Crystal, Symmetry, Functional, Remark, Theoretical bandgap [eV], expt.
YTiTaO6, P-31c, HSE06, -, 5.09, -
PrCuAl, P-62m, r2SCAN, 4f levels left out, 0.00, -
Y4Zn5Ge6, Cmc2_1, r2SCAN, -, 0.00, -
K3InF7, Cm, HSE06, -, 3.41, -
Ce4N2S3, C2/m, HSE06, -, 1.07, -
Li4NdTm3Se8, R-3m, HSE06, 4f levels left out, 2.35, -
YCo4Ga, F-43m, r2SCAN, -, 0.00, -
epsilon-GaSe, -, HSE06, -, 1.85, band gap 2.0 eV (300 K)
CsNp2F8, C2/m, r²SCAN+U, -, 0.00, -
NaCu2SnF8, Cmmm, r²SCAN+U, -, 0.00, -
TbCuSi, P6_3/mmc, HSE06, 4f levels left out, 0.00, -
CaHfPt2As2, P63/mmc, r2SCAN, -, 0.00, -